How well do first-principles methods describe KUVO6 (P21/c)?

### Volume
| source | value | notes |
|---|---|---|
| r2SCAN meta-GGA | 15.92 Å³/atom | calculated |
| r2SCAN+rVV10 | 15.33 Å³/atom | calculated |
| experiment | 15.65 Å³/atom | diffraction |